Calculated properties

With r2SCAN, we obtain for CsCuCl2Br (Cmcm) (remark: doubtful: it includes the strain energy of another functional's geometry) a formation energy of -1.3 eV atom⁻¹. With PBE+D3(BJ), we obtain for the point defect $\mathrm{Br_{Se}}$ in S4 Se2 Sn3 (P-3m1, no. 164) (substitution level 1/8) an a-axis lattice constant of 3.731 Å, a length of lattice vector c of 17.75 Å, an average bond length at the dopant site (3 nearest neighbors) of 2.882 Å and a change in average atomic volume of 0.290 %. With WC, we obtain for a (110) slab of Au1 In2 (roughly 9 Å in thickness, outermost Au sites occupied by Cd) a WF of 4.1 eV. Calculations on ordered Mg$_{0.5}$Zn$_{0.5}$F$_2$(100) surface (Cmmm, no. 65) (16.8 Å thin film) with PBE yield an average nearest-neighbor distance ⟨d$_{NN}$⟩ of 2.006 Å, a geometric slab thickness excluding atomic radii of 16.02 Å and a min. internuclear distance of 1.916 Å. Calculations on the point defect $\mathrm{Si_{P}}$ in Al1 Ga1 N1 P1 (R3m, no. 160) (substitution level 1/7) with PBEsol+D3(BJ) (remark: doubtful) yield a total spin moment m$_s$ of the cell of 0.246 μB and a largest local magnetic moment (spin contribution) of 0.033 μB. With PBEsol, we obtain for ordered WGe$_{0.5}$Si$_{1.5}$(010) surface (Amm2, no. 38) (4.6 Å thin film) a surface energy γ of 2.3 J m-2. With PBE, we obtain for a sheet of HfTaSe4 (C2/m) (1 layer) (remark: doubtful) a density of states N(E) averaged over approximately E$_F$ ± 0.2 eV of 0.390 states/eV per atom. Calculations on Al1 Ni1 Ru1 Ti1(110) surface (P4mm, no. 99) (10.7 Å thin film) with r2SCAN yield a density of states N(E) averaged over approximately E$_F$ ± 0.2 eV of 0.410 states/eV per atom. With PBEsol, we obtain for the (010) surface of CuGaSSe (Cc) (7.7 Å film) an average nearest-neighbor distance ⟨d$_{NN}$⟩ of 2.277 Å, a geometric slab thickness excluding atomic radii of 6.405 Å and a min. internuclear distance of 2.193 Å. Calculations on a free-standing 2D crystal of Sn1 Ta1 Te4 (P2/m, no. 10) (1 monolayer) with vdW-DF-cx (remark: doubtful) yield a density of states N(E) averaged over approximately E$_F$ ± 0.2 eV of 0.294 states/eV per atom. With PBEsol, we obtain for N substituting for O (site 4 of 4) in RbKNb2O6 (Amm2) (16.7% N) an average bond length at the dopant site (2 nearest neighbors) of 1.996 Å and a change in average atomic volume of 22.09 %. With PBEsol, we obtain for Mo2 W5 (C2/m, no. 12) an a-axis lattice constant of 18.09 Å, a lattice parameter b of 4.446 Å, a length of lattice vector c of 2.724 Å, a D$_{calc}$ of 16.93 g/cm^3, an average nearest-neighbor distance ⟨d$_{NN}$⟩ of 2.722 Å and an interaxial angle β in the conventional cell of 95.76 degrees. With LAK, we obtain for the neutral point defect $\mathrm{H_{i}}$ in Cu4 K1 S3 (P4/mmm, no. 123) (supercell of 32 atoms) a density of states N(E) averaged over approximately E$_F$ ± 0.4 eV of 0.410 states/eV per atom. With PBEsol, we obtain for C3 Ti2 V1 (Immm, no. 71) a formation energy of -0.8 eV atom⁻¹. Calculations on the point defect $\mathrm{Bi_{Sn}}$ in Ba2 O6 Sn1 Zr1 (P4/mmm, no. 123) (substitution level 1/4) with PBE yield an a-axis lattice constant of 5.990 Å, a length of lattice vector c of 4.255 Å, an average bond length at the dopant site (6 nearest neighbors) of 2.208 Å and a change in average atomic volume of 2.302 %. With PBEsol, we obtain for Al8 Nb2 Ti1 (C2/m, no. 12) a density of states N(E) averaged over approximately E$_F$ ± 0.4 eV of 0.466 states/eV per atom. With PBE, we obtain for a (11-20) slab of Al1 B1 N2 (film thickness ~8 Å, {110}-oriented with respect to the parent cubic axes, Sc in place of the outermost Al) a VBM depth below vacuum of 3.2 eV. With PBEsol, we obtain for Pb2ZrTiO6 (Amm2) a volume of 13 Å³/atom. Calculations on a free-standing 2D crystal of Cd1 Pb1 Te2 (R3m, no. 160) (N = 3 layers) with HSE06@PBE (remark: doubtful: the k-mesh, or the interpolation on it, may be too coarse) yield a VBM depth below vacuum of 5.6 eV. With r2SCAN+D4, we obtain for the (111) facet of diamond (carbon) (H-passivated thin film, t = 22.7 Å) a VBM depth below vacuum of 3.4 eV. With HSEsol, we obtain for ordered Ga$_{0.25}$Al$_{0.75}$N (P-42m, no. 111) (-3% biaxial strain in the (001) plane) a calculated maximum bandgap in the neighbourhood of the Fermi energy of 4.384 eV and a calculated energy separation between the highest filled and lowest empty states of 4.384 eV. In the lab, Ga0.25Al0.75N (alloy, wurtzite, P63mc) shows a band gap of 5.25 eV (film, 300 K, deep-UV photoluminescence). With PBE+D3(BJ), we obtain for a free-standing 2D crystal of ordered Zn$_{0.25}$Cd$_{0.75}$Se (I-42m, no. 121) (N = 5 layers) an average nearest-neighbor distance ⟨d$_{NN}$⟩ of 2.621 Å, a thickness between the outermost atoms of 21.86 Å and a mean spacing of neighbouring layers of 4.720 Å. With PBEsol, we obtain for F1 Li2 Mn1 O2(010) surface (Cc, no. 9) (8.7 Å thin film) a CBM depth below vacuum of 3.9 eV. Calculations on the point defect $\mathrm{Bi_{Cd}}$ (3-fold site) in Cd2 Cl1 P1 (P3m1, no. 156) (doped with 8.33% bismuth) with PBE+D3(BJ) yield an a-axis lattice constant of 4.288 Å, a length of lattice vector c of 7.124 Å, an average bond length at the dopant site (3 nearest neighbors) of 2.658 Å and a change in average atomic volume of 2.639 %. With PBE, we obtain for the point defect $\mathrm{C_{N}}$ (site 1 of 2) in H3 Li4 N3 Zn1 (Imm2, no. 44) (doped with 8.33% carbon) an a-axis lattice constant of 3.641 Å, a lattice parameter b of 10.56 Å, a length of lattice vector c of 4.782 Å, an avg. dopant–NN distance of 1.111 Å and a change in average atomic volume of 1.138 %. Calculations on a (11-20) slab of yttrium orthoaluminate (~11 Å thick, indexed on the ordered crystal's axes, outermost O replaced by Se) with PBE yield an average nearest-neighbor distance ⟨d$_{NN}$⟩ of 2.007 Å, a thickness between the outermost atoms of 11.57 Å and a distance from a substituent to the closest unsubstituted atom of the slab of 2.440 Å. With LDA, we obtain for a free-standing 2D crystal of Mg1 O3 Sn2 (Cmme, no. 67) (N = 2 layers) a cleavage energy E$_{cl}$ of 0.4 J m-2. With PBE+D3, we obtain for a free-standing 2D crystal of rhombohedral bismuth triiodide (N = 2 layers) a calculated VBM–CBM gap of 2.5 eV. Experimentally, BiI3 (6-layer polytype, R-3) has a band gap of 2.8 eV (film, 1 layer, scanning tunnelling spectroscopy). Calculations on B1 Ga1 Sb2(11-20) surface (R3m, no. 160) (8.0 Å thin film) with PBEsol yield a surface energy γ of 0.5 J m-2. With PBEsol, we obtain for the neutral point defect $\mathrm{V_{Ag}}$ in Ag1 Au1 Zn2 (Fm-3m, no. 225) (32 atoms per supercell, pure elements as reference) an E$_{form}$ of 0.3 eV. Calculations on the neutral point defect $\mathrm{V_{O}}$ (site 2 of 3) in Ge1 O6 Si2 (C2, no. 5) (supercell of 36 atoms) with PBE yield a mean radial displacement of the defect's first coordination shell (positive outward) of -0.274 Å and a greatest distance moved by any host atom of 0.590 Å. Calculations on the (001) surface of Ti2CrN3 (Immm) (4.4 Å film) with r2SCAN yield a WF of 3.4 eV.